Computed values

| compound | symmetry | system | method | remark | result | lab value |
|---|---|---|---|---|---|---|
| NbCoGe | Pnma | (001) surface, 10.6 Å film | r²SCAN | - | work function 4.0 eV | - |
| Sr2MgAu4Ge3 | P-4m2, tetragonal | Ag_Au (site 1 of 3), on 1 of 16 sublattice sites | MACE-MPA-0 (machine-learned potential) | - | substitutional energy 0.3 eV | - |
| rock-salt NpS | - | - | r2SCAN+SOC | - | net spin moment 1.7 μ_B/atom | - |
| MgMoF5 | C2/c, monoclinic | Ca_Mg, on 1 of 4 sublattice sites | PBEsol+DMFT | not the ground state | highest long-lived on-site d-electron moment in the paramagnetic (PM) phase 2.874 μ_B; largest instantaneous d-electron local moment 2.966 μ_B | - |
| Hf3TiS4Se4 | P-3m1, trigonal | - | rVV10 | - | average DOS within approximately ±0.4 eV of the Fermi level 0.196 states/eV per atom | - |
| Sc4RhPd2Ga | R-3m | Ag substituting for Pd, 1 in 8 | LDA | doubtful: it includes the strain energy of another functional's geometry | substitutional energy 1.1 eV | - |
| SrCa5S6 | C2/m | Sb substituting for S (site 1 of 2), 1 in 18 | PET-OMat-S (machine-learned potential) | - | substitutional energy 4.0 eV | - |
| Fe2Co3Si3 | Amm2, orthorhombic | - | LDA | - | average DOS within approximately ±0.4 eV of the Fermi level 0.933 states/eV per atom; spin polarisation in the vicinity of the Fermi level -21.16 %; Γ-point frequency of the computational cell's topmost phonon branch 473.9 1/cm; largest atomic spin magnetic moment 0.883 μ_B; magnetocrystalline anisotropy per atom (positive favours an easy axis over an easy plane) 0.013 meV per atom; magnetocrystalline anisotropy energy density (positive for an easy axis) 0.210 MJ/m³ | - |
| K2LiRhF6 | Fm-3m, cubic | - | GGA-PBEsol | - | E_form -2.4 eV atom⁻¹ | - |
| Cd2ZnS2Te | Cm, monoclinic | - | LDA | doubtful | direction-averaged hole mass m_h (harmonic mean) 0.140 m₀ | - |
| HfMoN2(1 0 0) surface | Pnma, orthorhombic | 13.6 Å thick film | vdW-DF2 | - | work function 4.8 eV | - |
| FrCdCl3 | Pm-3m, cubic | Li_Cd, on 1 of 8 sublattice sites | SCAN+rVV10 | - | computed largest energy gap near the Fermi level 2.797 eV; computed energy of the lowest unoccupied state relative to the highest occupied state 0.000 eV | - |
| YAgSTe | P21 | - | r²SCAN | - | E_form -1.3 eV atom⁻¹ | - |
| Mg4IrNiIn2 | P-6m2, hexagonal | Mn_Mg (next to 3 In, 3 Ir, 4 Mg and 1 Ni), on 1 of 16 sublattice sites | r²SCAN | - | unit-cell edge length a 4.543 angstrom; c lattice constant 8.376 angstrom; average of the 11 shortest interatomic distances from the doping site 2.837 angstrom; per-atom volume change ΔV/V_0 -0.890 % | - |
| WMo2Ge3Si3 | Cm, monoclinic | - | MS-PBEl | - | average DOS within approximately ±0.4 eV of the Fermi level 0.157 states/eV per atom | - |
| SrBiO2Cl(0 1 0) surface | P2_1/m, monoclinic | 4.2 Å thick film | GGA-PBEsol | - | computed bandgap 3.2 eV | bulk SrBiO2Cl (Cmcm): band gap 3.5 eV (powder) |